Computed values

At the r2SCAN level, Cr6PdPtN2 in #225 (under +6.75% shear between [001] and [110]) (remark: doubtful) shows a shear stress of 3.682 GPa. At the PET-OMat-S (machine-learned potential) level, Ag2ZnSnTe4 in I-42m shows an elastic constant C44 of 19.67 GPa, a Poisson's ratio (Hill average) of 0.336, a longitudinal speed of sound in a polycrystal of 3.133 km/s, a transverse speed of sound in a polycrystal of 1.556 km/s and an elastic Debye temperature of 161.9 K. According to DD-r²SCANH, Na2TaBiO6 in #146 ((10-10) biaxial strain, ε = +1.6%) has a calculated smallest direct gap of 3.273 eV. According to r2SCAN, InGa6As5Sb2 in Imm2 (at 4.5 GPa) has a longest distance from Ga to its first shell of neighbours of 2.562 Å and a change in volume of -5.972 %. According to r2SCAN, Ga4AlAs3N2 in C2 has an electron effective mass of 0.10 m_e. According to vdW-DF-C09, Y2Rh in #225 has a lowest optical phonon at the zone centre (negative if imaginary) of 147.3 cm⁻¹. At the HSE06 level, Mg2HfO4 in #12 shows a lattice constant a of 10.97 Å, a lattice constant b of 3.289 Å, a lattice constant c of 5.117 Å, a density of 5.459 g/cm³, a mean distance to the nearest neighbour of 1.975 Å and a β of the conventional cell of 106.5 °. At the r2SCAN level, TiIrCo2 in #123 (constrained to the TiIrPt2 lattice) (remark: doubtful) shows a density of states within about 0.2 eV of the Fermi level of 0.647 states/eV per atom, a mean Fermi velocity of 3.218 10⁵ m/s, a spin polarisation near the Fermi level of -72.59 %, a largest spin moment on one atom of 1.832 μB, a Drude plasma energy (mean over directions) of 3.930 eV and a Drude plasma energy (in the basal plane) of 3.653 eV. At the PBEsol level, Ba2IrCu in R3m (-0.75% biaxial strain in the (0001) plane) shows a lowest optical phonon at the zone centre (negative if imaginary) of 58.75 cm⁻¹. At the PBEsol level, YNiCdSi2 in #119 shows a formation energy of -0.52 eV/atom. At the SCAN+rVV10 level, Cs2HgGeSe4 in #121 shows a formation energy of -0.80 eV/atom. At the SevenNet-l3i5 (machine-learned potential) level, perovskite KTaO3 (under uniaxial strain of +1.2% in the [001] direction) shows a volume of 13.2 Å³/atom. Experiment gives unstrained KTaO3 (Pm-3m) a volume of 12.69 Å³/atom (298 K, diffraction). At the r2SCAN level, Y4AuZn in #123 shows a volume of 26.9 Å³/atom. According to HSE03, Ti3RhZn2 in P4mm has a calculated band gap of 0.00 eV. At the HSE06 level, TiTaPtAl3 in Amm2 (remark: without LO-TO splitting) shows a highest zone-center phonon of 370 cm-1. According to r2SCAN, 33R-SiC ((11-20) biaxial strain, ε = +0.5%) has a volume of 10.4 Å³/atom. In the lab, unstrained SiC (P3m1) shows a volume of 10.35 Å³/atom (diffraction). At the PET-OMat-S (machine-learned potential) level, Mg3SnTe4 in #123 (remark: without LO-TO splitting) shows a highest zone-center phonon of 199 cm-1. According to SCAN, CsCl-type MgSc has a calculated band gap of 0.00 eV. According to r2SCAN, ordered ZnYCuAs1.5P0.5 in #8 ((001) biaxial strain, ε = +2%) has a volume of 19.4 Å³/atom. At the r²SCAN+D3(BJ)-ATM level, KAg3SnSe4 in #215 shows a hole mass (harmonic mean over directions) of 0.768 m_e. At the r²SCAN+rVV10 level, Na2PbGeTeSe3 in #8 shows an electron effective mass of 0.39 m_e. At the PBEsol level, Ba2AgCuS4 in #123 (remark: without LO-TO splitting) shows a highest zone-center phonon of 302 cm-1. According to r2SCAN, NbAu2 in P6/mmm (at 12 GPa) has a volume of 16.3 Å³/atom. In the lab, NbAu2 (P6/mmm) at ambient pressure shows a volume of 16.69 Å³/atom (diffraction). At the TM level, SrGa2B2N in I4/mmm shows a formation energy of -0.39 eV/atom.